SrMgH4 (space group Cmc21) by DFT-r2SCAN -> volume per atom 12 Å3/atom
hexagonal Cu2 Li2 Si2 Y1 (space group P63/mmc) by DFT-r2SCAN -> volume per atom 16 Å3/atom
hexagonal Na1 S7 Si1 Y3 (space group P63) by r2SCAN+rVV10 -> volume per atom 20 Å3/atom; vs measured: volume = 19.64 Å³/atom (diffraction)
AcCuCdSe3 (space group Cmcm) by DFT-r2SCAN -> volume per atom 24 Å3/atom
2H-molybdenum diselenide by r2SCAN+rVV10 -> volume per atom 21 Å3/atom
monoclinic Bi1 S4 Sr2 Tl1 (space group P21/m) by r2SCAN+rVV10 -> volume per atom 27 Å3/atom
tetragonal Al1 Ca1 Si1 (space group I41md) by r2SCAN+rVV10 -> volume per atom 22 Å3/atom
rhombohedral H1 Na3 Se2 (space group R3c) by DFT-r2SCAN -> volume per atom 24 Å3/atom
NaTl2F3 (space group R3m) by r2SCAN+rVV10 -> volume per atom 21 Å3/atom
monoclinic Br3 H2 K1 (space group C2/c) by r2SCAN+rVV10 -> volume per atom 25 Å3/atom
RbGeCl3 (space group R3c) by DFT-r2SCAN -> volume per atom 31 Å3/atom; vs measured: RbGeCl3 (P21/m): volume = 30.86 Å³/atom (diffraction)
SrRhSn2 (space group Cmcm) by DFT-r2SCAN -> volume per atom 24 Å3/atom